Within LDA, CrPt6V (P4/mmm, no. 123) (-0.75% biaxial strain in the (001) plane) is found to have a density of states within about 0.2 eV of the Fermi level of 0.985 states/eV per atom, a spin polarisation near the Fermi level of 56.89 % and a largest spin moment on one atom of 2.880 μB.
Hf2MoN6Nb3 (Amm2, no. 38) was studied in MS-B86bl, where its density of states within about 0.4 eV of the Fermi level equals 0.332 states/eV per atom.
Within r²SCAN, YAuSi (P63/mmc) (remark: without LO-TO splitting) is found to have a top optical phonon of 324 cm⁻¹.
Within r²SCAN-L, CrSe4Zn3 (P-43m, no. 215) (spins alternating (001) planes) is found to have a net moment of 0.00 μB per atom.
A15 Cr3Ge was studied in AM05, where its volume equals 11.5 Å³ per atom.
Ba2ScBiO6 (Fm-3m) was studied in LAK, where its mean electron mass equals 0.54 electron masses.
Mo4Nb2W3 (P-3m1, no. 164) was studied in HSE06, where its density of states within about 0.2 eV of the Fermi level equals 0.302 states/eV per atom.
Within PET-OMat-S (machine-learned potential), ordered HgS0.5Se0.5 (R3m, no. 160) (R3m order with 12% unlike pairs) is found to have a volume of 28.9 Å³ per atom.
Within r²SCAN+D3(BJ), AsSb (C2/m, no. 12) is found to have a density of states within about 0.2 eV of the Fermi level of 0.070 states/eV per atom.
inverse Heusler FeGaMn2 (F-43m, no. 216) was studied in r²SCAN (remark: doubtful; without LO-TO splitting), where its top optical phonon equals 275 cm⁻¹.
C5N4 (R3c) (+2% biaxial strain in the (11-20) plane) was studied in rev-vdW-DF2, where its onset of strong absorption (10 per μm) equals 5.963 eV, its reflectance at 589 nm equals 8.074 %, its refractive index at 589 nm equals 1.794, its extinction coefficient at 589 nm equals 0.000, its refractive index at 193 nm equals 3.185 and its extinction coefficient at 193 nm equals 0.733.
Within r²SCAN, Al4Co2TaTi (Pmm2, no. 25) is found to have an energy of formation of -0.31 eV per atom.
Br5ClGeTl2 (I4mm, no. 107) was studied in LDA (remark: doubtful: it includes the strain energy of another functional's geometry), where its energy of formation equals -0.89 eV per atom.
Within PBEsol, lacunar spinel GaS8Ti4 is found to have a density of states within about 0.4 eV of the Fermi level of 0.609 states/eV per atom, a shear modulus (Hill average) of 31.44 GPa, a Young's modulus (Hill average) of 82.11 GPa, an elastic constant C11 of 112.3 GPa, an elastic constant C12 of 49.46 GPa and an elastic constant C44 of 31.44 GPa.
C7H5Br2NO2 (P-1, no. 2) was studied in rVV10 (remark: doubtful), where its mean electron mass equals 5.50 electron masses.
Ruddlesden-Popper Sr2SnO4 (I4/mmm) was studied in mTASK, where its theoretical band gap equals 4.75 eV. In the lab, Sr2SnO4 (Cmce) shows an optical gap of 4.6 eV (roughly, at an unstated temperature, by optical absorption).
TiFe2CoNi (P4mm) was studied in r²SCAN, where its net moment equals 1.61 μB per atom.
Within PBEsol, AsBIn6P2Sb4 (Cm, no. 8) is found to have a volume of 27.9 Å³ per atom.
C19H14F6N2 (P-1, no. 2) (at 1.5 GPa) was studied in r²SCAN+rVV10 (remark: doubtful), where its mean electron mass equals 9.05 electron masses.
IrPbRhSc3 (I4/mmm, no. 139) was studied in GAM, where its volume equals 20.0 Å³ per atom.
As2SSe2 (C2/m, no. 12) (at 1 GPa) was studied in r²SCAN+D3(BJ), where its longest distance from S to its first shell of neighbours equals 2.533 Å and its change in volume equals -4.042 %.
O4PbW (P213, no. 198) was studied in PBEsol, where its volume equals 16.5 Å³ per atom. Measurements on O4PbW (I41/a) find a volume of 14.99 Å³/atom (290 K, diffraction).
Within r²SCAN, ordered CsBaP0.5As0.5 (P4mm, no. 99) is found to have a mean electron mass of 0.32 electron masses.
NaCl-type GaTe was studied in PBEsol+SOC, where its theoretical band gap equals 0.00 eV. In experiments on GaTe (C2/m), the band gap is 1.8 eV (0 K).
LaCoSn (P4/nmm) was studied in PBEsol, where its volume equals 23.0 Å³ per atom.
Co6CrV (P-6m2, no. 187) was studied in r²SCAN-L (remark: doubtful: it includes the strain energy of another functional's geometry), where its energy of formation equals 0.00 eV per atom.
Au2Mg2Si2Sr (R-3m, no. 166) was studied in PET-MAD-S 1.6 (machine-learned potential), where its shear modulus (Hill average) equals 40.10 GPa, its Young's modulus (Hill average) equals 101.0 GPa, its elastic constant C11 equals 155.8 GPa, its elastic constant C12 equals 54.09 GPa, its elastic constant C13 equals 34.63 GPa and its elastic constant C33 equals 94.60 GPa.
Within vdW-DF3-opt2, ordered AuCd0.5Zn0.5 (P4/mmm, no. 123) (started as P4/mmm) (remark: doubtful: it includes the strain energy of another functional's geometry) is found to have an energy of formation of -0.20 eV per atom.
Within HISS, ErS2Tl (R-3m, no. 166) (remark: doubtful) is found to have a theoretical band gap of 2.10 eV.
Cr2LuO8Y (I-4m2, no. 119) (spins ferromagnetic) was studied in r²SCAN, where its density of states within about 0.4 eV of the Fermi level equals 0.358 states/eV per atom, its spin polarisation near the Fermi level equals 99.95 % and its largest spin moment on one atom equals 1.030 μB.
Cl6KNa2Y (R3, no. 146) (-1.5% biaxial strain in the (0001) plane) was studied in HSE06, where its volume equals 28.4 Å³ per atom.
Fe4PdPt (F-43m, no. 216) (-1% uniaxial strain along [001]) was studied in LDA, where its net moment equals 1.59 μB per atom.